First-principles data

| Formula | Space group | Case | Functional | Remark | Calculated Eg (direct) [eV] | experiment |
|---|---|---|---|---|---|---|
| monoclinic Pb2SeTe | P2/m | (110) surface plane, 3.8 Å thick | PBEsol | - | 0.332 | bulk PbSe0.5Te0.5 (alloy, Fm-3m): band gap 0.3 eV (300 K, optical gap) |
| trigonal Cs2KI3 | P-3m1 | - | HSE12 | - | 5.118 | - |
| trigonal PbSnS2 | P-3m1 | (10-10) surface plane, 8.3 Å thick | HSE06 | doubtful: the cells may differ in a second way, such as a distortion that only some of them made, so their differences needn't come from the stated change | 0.879 | - |
| tetragonal Cd3Hg2S4Se | I-4m2 | - | PBEsol | doubtful: the gap is so narrow that the bands may be crossed or inverted | 0.090 | - |
| wolframite-type scandium orthotantalate | - | (110) surface plane, 11.0 Å thick | LDA | - | 3.325 | - |
| tetragonal Hg2SeTe | P-4m2 | (100) surface plane, 6.7 Å thick | HSE06 | - | 1.224 | - |
| monoclinic SnGeBi4Te8 | Cm | - | HSE06@PBE | - | 0.283 | - |
| RaCa2As2 | P-3m1 | (10-11) surface, 11.2 Å film | HISS+SOC | - | 2.195 | - |
| Ga5P4Sb | I-4 | (100) surface, 17.6 Å film | HSE06 | - | 1.762 | - |
| monoclinic trihafnium tetranitride | C2/m | (001) surface plane, 5.4 Å thick | HSEsol | - | 3.155 | bulk Hf3N4 (cubic (c-Hf3N4), I-43d): band gap 1.8 eV |
| trigonal Rb2NaIrBr6 | P-3m1 | (11-20) surface plane, 11.0 Å thick | MS0 | - | 1.880 | - |
| tetragonal NaBGeO4 | I-4 | (100) surface plane, 7.2 Å thick | vdW-DF-cx | - | 2.690 | - |
| triclinic Bi4Sb2S2Te7 | P1 | ultrathin sheet, 2-layer | r2SCAN+D3(BJ) | - | 0.669 | - |
| monoclinic SnPtS2Se2 | Cm | ultrathin sheet, 1 ML | HISS | - | 2.484 | - |
| tetragonal Mg5S4Se | I4/mmm | (100) surface plane, 7.4 Å thick | PBEsol | - | 1.140 | - |
| orthorhombic BaZn2Sb2 | Pnma | (010) surface plane, 4.5 Å thick | HSE06 | - | 1.495 | - |